1. Ag2ZnGeTe4 (I-4): HISS+SOC calculated direct gap Eg,dir 1.067 eV
2. K2RbScI6 (R3): r2SCAN0 calculated direct gap Eg,dir 4.833 eV
3. scheelite-type barium tungstate (I4_1/a): r2SCAN+rVV10 calculated direct gap Eg,dir 5.273 eV
4. Ga4Al3PAs6 (R3m): HSE06 calculated direct gap Eg,dir 1.801 eV
5. Al7P4Sb3 (R3m): HSE06 calculated direct gap Eg,dir 1.133 eV
6. normal spinel magnesium orthotitanate: r2SCAN calculated direct gap Eg,dir 4.965 eV
7. ZnHfN2 (P3m1), ε_[0001] = +4.5%, uniaxial: GW (G₀W₀@r2SCAN) calculated direct gap Eg,dir 3.092 eV
8. Mo2SSeTe2 (R3m): HSE06 calculated direct gap Eg,dir 1.310 eV
9. Cd2Si2PSbAs2 (C2): r2SCAN+D4+SOC calculated direct gap Eg,dir 0.923 eV
10. CsO4I (F-43m): r2SCAN calculated direct gap Eg,dir 3.243 eV
11. ordered Mg0.5Hg0.5Te (Pmn2_1), in the unit cell of MgCdTe2: rSCAN calculated direct gap Eg,dir 0.881 eV
12. TlMgYCl6 (P312): vdW-DF2 calculated direct gap Eg,dir 4.278 eV
13. InAl2N3 (I-4m2), 10 GPa: HSE06 calculated direct gap Eg,dir 3.240 eV
14. thallium hexafluorophosphate (R-3m): QSGW calculated direct gap Eg,dir 11.03 eV
15. laurite (ruthenium disulfide): HSE06 calculated direct gap Eg,dir 2.184 eV; vs experiment: smallest direct gap = 1.85 eV
16. CuC2NH2Br (P-1), (010) plane strained biaxially by +1.2%: HLE16 calculated direct gap Eg,dir 1.476 eV
17. Ti3Pt3PbSi2 (Imm2): LAK calculated direct gap Eg,dir 1.261 eV
18. Al2S3 (C2/m), on the lattice of Ga2S3: r2SCAN50 calculated direct gap Eg,dir 5.890 eV; vs experiment: unstrained Al2S3 (α, P61): band gap = 4.1 eV (300 K)
19. SiC (Pnnm): M05-2X calculated direct gap Eg,dir 5.395 eV; vs experiment: SiC (cubic, F-43m): smallest direct gap = 6.0 eV (300 K)
20. lanthanum tantalate (I4_1/a): SCAN+rVV10 calculated direct gap Eg,dir 5.334 eV
21. germanium selenide (R-3m), shear strain of +1.2% between the [1-100] and [11-20] directions: HSE06 calculated direct gap Eg,dir 0.389 eV; vs experiment: unstrained GeSe (Pnma): smallest direct gap = 1.15 eV (single crystal, room-temperature absorption)
22. Na2ThSb2 (P-3m1): PBEsol calculated direct gap Eg,dir 1.121 eV
23. ordered Cd0.25Zn0.75Se (R3m), (11-20) plane strained biaxially by +2.4%: evGW0@r2SCAN calculated direct gap Eg,dir 1.810 eV; vs experiment: Cd0.25Zn0.75Se (alloy, F-43m): band gap = 2.46 eV (film, 15 K, photoluminescence)
24. SrAgSCl (P4/nmm), ε_[001] = +2.4%, uniaxial: LDA calculated direct gap Eg,dir 0.983 eV
25. copper aluminum disulfide (P6_3/mmc), ε_[11-20] = +1.2%, uniaxial: r2SCANh calculated direct gap Eg,dir 2.639 eV; vs experiment: CuAlS2 (I-42d): band gap = 3.55 eV (as the free exciton's energy, at 10 or 77 K, by photoluminescence, on a single crystal)
26. cesium hexachloroantimonate (R-3): HSE06 calculated direct gap Eg,dir 3.447 eV
27. Hg3Zn5S5Se3 (P3m1): HSE06 calculated direct gap Eg,dir 0.741 eV
28. zinc-blende magnesium selenide, under biaxial strain of +2.4% in the (111) plane, other dimensions fixed: HSE06 calculated direct gap Eg,dir 3.332 eV; vs experiment: unstrained MgSe (zinc blende, F-43m): band gap = 4.05 eV (300 K)
29. InGaAl2P4 (Amm2), (001) plane strained biaxially by -0.5%: HSEsol calculated direct gap Eg,dir 2.104 eV
30. Cd2HgZnSe3S (Pmm2), (001) plane strained biaxially by -1.2%: PBEsol (remark: doubtful: the gap is so narrow that the bands may be crossed or inverted) calculated direct gap Eg,dir 0.141 eV
31. ZnAl2HfN4 (I-42m): r2SCAN+SOC calculated direct gap Eg,dir 3.690 eV
32. Fr2PdH6 (Fm-3m), at 4 GPa: HSE06 calculated direct gap Eg,dir 4.118 eV